First-principles data

| Compound | Symmetry | System | Method | Result | measured |
|---|---|---|---|---|---|
| Ta5Al2C3 | R-3m | - | PET-OMat-S (machine-learned potential) | bulk modulus 205 GPa | - |
| Sb2S3 | - | sheet, +2% biaxial strain in its plane | r²SCAN+D4 | computed band gap 1.53 eV | - |
| rock-salt NaF | Fm-3m | +2% biaxial strain in the (111) plane | GW (G0W0@PBE) | computed smallest direct gap 10.21 eV | unstrained NaF (Fm-3m): band gap 11.5 eV |
| LaFeO₃ (lanthanum ferrite) | R3̄c | input structure in space group R3̄c | PBE+rVV10L | density of states within about 0.2 eV of the Fermi level 0.536 states/eV per atom; spin polarisation near the Fermi level -63.11 %; largest spin moment on one atom 2.628 μB | LaFeO3 (orthorhombic perovskite, Pnma): ordered moment 4.6 μB (for Fe) |